Computed values

Formula; Space group; System; Theory; Remark; Result; experiment
ScPt2In; Fm-3m; -; r²SCAN; -; computed band gap 0.00 eV; -
AuCu3-type YIn3; Pm-3m; -; r²SCAN+rVV10; doubtful; mean Fermi velocity 6.716 10⁵ m/s; -
LaAg; R-3m; -; GGA-PBEsol; -; volume 26.4 Å³/atom; LaAg (Pm-3m): volume 26.58 Å³/atom (diffraction)
Zn₂SeTe; P-4m2; +2% [001] uniaxial strain; r²SCAN+rVV10; -; computed smallest direct gap 1.427 eV; unstrained ZnSe0.5Te0.5 (alloy, F-43m): band gap 2.3 eV
antifluorite Na₂S; Fm-3m; ε_biax = +2% in the (001) plane; PBEsol on HSE06 bands with spin–orbit coupling; -; "electron mobility at 300 K (mean over directions) 77.62 cm²/(V s); electron mobility at 300 K (in the strained plane, on average) 77.71 cm²/(V s); electron mobility at 300 K (normal to the strained plane) 77.44 cm²/(V s)"; -
calcite-type CdCO₃; -; at 12 GPa; GGA-PBEsol; -; volume 10.4 Å³/atom; CdCO3 (R-3c) at ambient pressure: volume 11.39 Å³/atom (diffraction)
LuIn₃; Pm-3m; -; GGA-PBE; doubtful; mean Fermi velocity 7.235 10⁵ m/s; -
AgRhO2; R-3m; -; r²SCAN; -; "density 8.467 g/cm³; mean distance to the nearest neighbour 2.189 Å; lattice constant a 3.050 Å; lattice constant c 17.73 Å; mean distance from the Ag site to its 6 nearest neighbours 2.584 Å"; a = 3.069, c = 18.591 Å (powder X-ray diffraction)
HfTiGe; R3m; -; r²SCAN+D3(BJ); -; computed band gap 0.00 eV; -
RuMo; P-6m2; -; r²SCAN; -; "density of states within about 0.2 eV of the Fermi level 0.842 states/eV per atom; mean Fermi velocity 5.280 10⁵ m/s"; -
CsO; Immm; ε_biax = -1.2% in the (001) plane; PET-MAD-S 1.6 (machine-learned potential); -; volume 25.8 Å³/atom; unstrained CsO (Immm): volume 26.11 Å³/atom (diffraction)
fcc Ca; -; -; GGA-PBEsol; -; elastic Debye temperature 216.5 K; Debye temperature 230 K (fcc)
BaSr₃F₈; Pm-3m; -; GGA-PBEsol; -; "longitudinal speed of sound in a polycrystal 4.973 km/s; transverse speed of sound in a polycrystal 2.641 km/s; elastic Debye temperature 343.2 K"; -
NbRh; P6₃/mmc; -; MACE-MPA-0 (machine-learned potential); -; energy of formation -0.04 eV/atom; -
TiRu₃Al₂; P-3m1; -; GGA-PBEsol; without LO-TO splitting; top optical phonon 350 cm-1; -
antifluorite Li₂Te; Fm-3m; -1.2% [111] uniaxial strain; GGA-PBEsol; -; volume 22.2 Å³/atom; unstrained Li2Te (Fm-3m): volume 22.93 Å³/atom (diffraction)
B2 MgLa; -; +1% [001] uniaxial strain; DFT-LDA; -; volume 28.8 Å³/atom; unstrained MgLa (Pm-3m): volume 31.05 Å³/atom (diffraction)
KCl; -; -; GGA-PBEsol; -; "density 2.029 g/cm³; mean distance to the nearest neighbour 3.124 Å; lattice constant a 6.249 Å; mean distance from the Cl site to its 6 nearest neighbours 3.124 Å"; density 2 g/cm³ (sylvite, specific gravity, rounded), a = 6.29 Å (298 K)
Al₂ScInN₄; P4mm; -; r²SCAN; -; "density 5.402 g/cm³; mean distance to the nearest neighbour 2.010 Å; lattice constant a 3.108 Å; lattice constant c 8.585 Å; mean distance from the Al site to its 6 nearest neighbours 2.127 Å"; -
Zn₄SeS₃; P-43m; -; PET-OMAD-S (machine-learned potential); -; bulk modulus 72 GPa; -
Sn₂GeSi; P-4m2; -; PET-MAD-S 1.6 (machine-learned potential); -; bulk modulus 54 GPa; -
GaAs; -; -; GGA-PBEsol; -; mean electron mass 0.02 m_e; electron mass 0.067 m_e (bulk)
alpha-alane (AlH₃); -; -; PBE0; -; computed band gap 4.40 eV; optical gap 3.72 eV (powder, UV-vis diffuse reflectance absorption edge)
3C-SiC; F-43m; -2.4% uniaxial strain along [110]; HSE06@PBE; -; computed band gap 2.02 eV; unstrained SiC (3C, F-43m): band gap 2.36 eV (300 K)
rock-salt CaSe; -; at 1.5 GPa; GGA-PBEsol; -; volume 24.5 Å³/atom; -
KLaTe₂; R-3m; -; rSCAN; -; volume 39.3 Å³/atom; volume 38.36 Å³/atom (diffraction)
Cd₂SSe; P-4m2; -2.4% biaxial (001) strain at constant perpendicular cell length; GGA-PBEsol; -; "mean distance to the nearest neighbour 2.519 Å; shortest distance from Cd to its first shell of neighbours 2.498 Å; longest distance from Cd to its first shell of neighbours 2.583 Å"; -
Be2SeS; P-4m2; 3 + 3 superlattice; HSE06@PBE; -; computed band gap 3.44 eV; -
rock-salt TaC; -; at 7.5 GPa; PET-OMAD-S (machine-learned potential); -; "shear modulus (Hill average) 163.8 GPa; Young's modulus (Hill average) 422.7 GPa; elastic constant C11 730.8 GPa; elastic constant C12 139.1 GPa; elastic constant C44 107.8 GPa; Poisson's ratio (Hill average) 0.290"; "TaC (B1, Fm-3m) at ambient pressure: C11 595 GPa (single crystal, ultrasonics), C12 150 GPa (single crystal, neutron data), C44 153 GPa (single crystal, ultrasonics); TaC (Fm-3m) at ambient pressure: shear modulus 216 GPa (room-temperature experiment of Brown et al. 1966), Young's modulus 560 GPa, Poisson's ratio 0.24 (experiment of Brown et al. 1966)"
wurtzite AlP; P63mc; -; GGA-PBEsol; -; mean electron mass 0.32 m_e; -
ilmenite-type MgGeO3; R-3; at 4 GPa; GGA-PBEsol; -; bulk modulus 196 GPa; MgGeO3 (ilmenite, R-3) at ambient pressure: bulk modulus 195 GPa (diamond-anvil powder XRD)
cubic Rb₂Se; -; ε_biax = -1.5% in the (001) plane; HSE06@PBE; -; computed band gap 2.66 eV; -